Computed values

As measured, undoped ZnTe (sphalerite, F-43m) has a band gap of 2.2 eV. HSE06 predicts that a Zr-for-Zn substitution in zinc telluride ZnTe (site fraction 1/16) has a theoretical largest Eg near the Fermi energy of 1.325 eV, a theoretical ε(lowest unoccupied) − ε(highest occupied) of 0.783 eV, a net spin magnetic moment per cell of 2 μB and a highest spin magnetic moment among all atomic sites of 1.229 μB.
mBEEF predicts that Ba substituting for Sr (site 3 of 3) in SrSiO3 (P-1) (1 in 6) has a theoretical largest Eg near the Fermi energy of 5.454 eV and a theoretical ε(lowest unoccupied) − ε(highest occupied) of 5.454 eV.
HSE06 gives Ni substituting for Li (next to 3 Bi) in Li2Ba2SbBi (P-6m2) (1 in 8) (remark: doubtful) a theoretical largest Eg near the Fermi energy of 0.614 eV.
Experimentally, Ag2HgI4 (I-4) has a band gap of 2.45 eV (nanostructure, diffuse reflectance). HSE06 predicts that the silver mercury iodide Ag2HgI4 (P-42m) has a theoretical largest Eg near the Fermi energy of 2.165 eV and a theoretical ε(lowest unoccupied) − ε(highest occupied) of 2.165 eV.
PBEsol gives In3Al3PAs5 (P1) a theoretical largest Eg near the Fermi energy of 0.726 eV and a theoretical ε(lowest unoccupied) − ε(highest occupied) of 0.726 eV.
In experiments on TaNO (P21/c), the band gap is 2.4 eV (powder, diffuse reflectance). DSH predicts that β-TaNO (P21/c) has a theoretical largest Eg near the Fermi energy of 3.442 eV and a theoretical ε(lowest unoccupied) − ε(highest occupied) of 3.442 eV.
HSE06 predicts that neutral interstitial F in nickel rhodium fluoride NiRhF6 (P312) (24 atoms per supercell) (remark: doubtful) has a theoretical largest Eg near the Fermi energy of 1.960 eV.
When undoped ZnS (6H, P63mc) is measured, the band gap is 3.84 eV. r2SCAN+rVV10 predicts that a Ge-for-Zn substitution (site 2 of 3) in 6H-ZnS (site fraction 1/18) has a theoretical largest Eg near the Fermi energy of 1.637 eV and a theoretical ε(lowest unoccupied) − ε(highest occupied) of 1.637 eV.
Experimentally, WO3 (P21/c) has a band gap of 2.7 eV. r²SCAN predicts that tetragonal WO3 (P4/nmm) has a theoretical largest Eg near the Fermi energy of 0.913 eV and a theoretical ε(lowest unoccupied) − ε(highest occupied) of 0.913 eV.
B3LYP predicts that a Te-for-Se substitution (next to 3 Cd and 1 Hg) in Cd2Hg2SSe3 (R3m) (site fraction 1/12) has a theoretical largest Eg near the Fermi energy of 0.708 eV and a theoretical ε(lowest unoccupied) − ε(highest occupied) of 0.708 eV.
r²SCAN predicts that InGa2Al2N5 (I4mm) has a theoretical largest Eg near the Fermi energy of 0.816 eV and a theoretical ε(lowest unoccupied) − ε(highest occupied) of 0.816 eV.
r²SCAN gives a neutral vacant Na site (next to 2 Cl and 4 H) in Na5HCl4 (I4/mmm) (30 atoms per supercell) a theoretical largest Eg near the Fermi energy of 3.577 eV and a theoretical ε(lowest unoccupied) − ε(highest occupied) of 0.710 eV.
PBEsol gives a Cl-for-S substitution in magnesium mercury sulfide MgHg3S4 (P-43m) (site fraction 1/32) a theoretical largest Eg near the Fermi energy of 0.379 eV and a theoretical ε(lowest unoccupied) − ε(highest occupied) of 0.000 eV.
r2SCAN+D4 predicts that an I-for-Te substitution (next to 1 As and 2 Sb) in SbAsTe3 (Pnma) (site fraction 1/24) has a theoretical largest Eg near the Fermi energy of 0.260 eV and a theoretical ε(lowest unoccupied) − ε(highest occupied) of 0.000 eV.
PBEsol predicts that a Zn-for-Al substitution (site 1 of 2) in InAl3As2Sb2 (Cmm2) (site fraction 1/12) has a theoretical largest Eg near the Fermi energy of 0.488 eV and a theoretical ε(lowest unoccupied) − ε(highest occupied) of 0.000 eV.
AM05 predicts that a neutral vacant As site in InGa3P3As (Amm2) (32 atoms per supercell) (remark: doubtful: the moment doesn't fit the electron count, so bands are partly filled on this k-mesh) has a theoretical largest Eg near the Fermi energy of 0.390 eV and a theoretical ε(lowest unoccupied) − ε(highest occupied) of 0.000 eV.
HSE06 gives a Sn-for-In substitution (site 1 of 5) in indium gallium phosphide In5Ga3P8 (P1) (site fraction 1/10) a theoretical largest Eg near the Fermi energy of 1.459 eV and a theoretical ε(lowest unoccupied) − ε(highest occupied) of 0.000 eV.
HSE06 gives an In-for-Al substitution in CaAl2B2O7 (R32) (site fraction 1/8) a theoretical largest Eg near the Fermi energy of 5.998 eV and a theoretical ε(lowest unoccupied) − ε(highest occupied) of 5.998 eV.
When Zn3Ta2O8 (C2/c) is measured, the band gap is 4.5 eV (powder, UV-Vis diffuse reflectance). PBE0 gives the zinc tantalum oxide Zn3Ta2O8 (C2/c) a theoretical largest Eg near the Fermi energy of 6.158 eV and a theoretical ε(lowest unoccupied) − ε(highest occupied) of 6.158 eV.
Experiment gives YNbO4 (monoclinic fergusonite, C2/c) a band gap of 4.56 eV (powder, 300 K, diffuse reflectance). PBE0 gives the yttrium niobium oxide YNbO4 (P2/c) a theoretical largest Eg near the Fermi energy of 5.850 eV and a theoretical ε(lowest unoccupied) − ε(highest occupied) of 5.850 eV.
HSE06+D3(BJ) gives a neutral S vacancy (next to 3 Sn) in SnPt2S2Se4 (P3m1) (36-atom cell) a theoretical largest Eg near the Fermi energy of 0.363 eV and a theoretical ε(lowest unoccupied) − ε(highest occupied) of 0.363 eV.
PBEsol gives a P-for-O substitution (site 2 of 4) in scandium tantalum oxide ScTaO4 (Pmn21) (site fraction 1/16) (remark: doubtful) a theoretical largest Eg near the Fermi energy of 1.173 eV.
r²SCAN predicts that a S-for-I substitution (next to 6 Ca) in SrCaNI (P-6m2) (site fraction 1/8) has a theoretical largest Eg near the Fermi energy of 2.345 eV and a theoretical ε(lowest unoccupied) − ε(highest occupied) of 0.000 eV.
HSE06 gives a neutral vacant Se site in Hg3S2Se (Cm) (36 atoms per supercell) a theoretical largest Eg near the Fermi energy of 1.116 eV and a theoretical ε(lowest unoccupied) − ε(highest occupied) of 1.116 eV.
HISS predicts that Cu2CdGeSe3Te (Cm) (remark: doubtful) has a theoretical largest Eg near the Fermi energy of 1.140 eV.
PBE0 gives a Te-for-Se substitution (next to 1 Cu and 1 Nb) in potassium copper niobium selenide KCu2NbSe4 (Pm) (site fraction 1/16) a theoretical largest Eg near the Fermi energy of 3.165 eV and a theoretical ε(lowest unoccupied) − ε(highest occupied) of 3.165 eV.
r²SCAN gives neutral F in an interstitial position in Cd6STe5 (P3m1) (36 atoms per supercell) a theoretical largest Eg near the Fermi energy of 1.209 eV and a theoretical ε(lowest unoccupied) − ε(highest occupied) of 0.000 eV.
HSEsol predicts that an As-for-P substitution (site 1 of 8) in Ga3Al3B2P8 (R3m) (site fraction 1/24) has a theoretical largest Eg near the Fermi energy of 1.520 eV and a theoretical ε(lowest unoccupied) − ε(highest occupied) of 1.520 eV.
HISS predicts that a neutral O interstitial in UH2O4 (Cmce) (56-atom cell) has a theoretical largest Eg near the Fermi energy of 4.829 eV and a theoretical ε(lowest unoccupied) − ε(highest occupied) of 4.829 eV.
As measured, InSe (P-6m2) has a band gap of 1.31 eV (4 K, near-band-edge photoluminescence peak). HSE06 predicts that epsilon-InSe has a theoretical largest Eg near the Fermi energy of 1.163 eV and a theoretical ε(lowest unoccupied) − ε(highest occupied) of 1.163 eV.
HSEsol gives a C-for-O substitution (4-fold site) in M'-type GdTaO4 (site fraction 1/16) a theoretical largest Eg near the Fermi energy of 3.274 eV, a theoretical ε(lowest unoccupied) − ε(highest occupied) of 3.274 eV, a net spin magnetic moment per cell of 28 μB and a highest spin magnetic moment among all atomic sites of 6.940 μB.
optPBE-vdW predicts that a Sb-for-Te substitution in rubidium scandium telluride RbScTe2 (R-3m) (site fraction 1/14) has a theoretical largest Eg near the Fermi energy of 0.727 eV and a theoretical ε(lowest unoccupied) − ε(highest occupied) of 0.000 eV.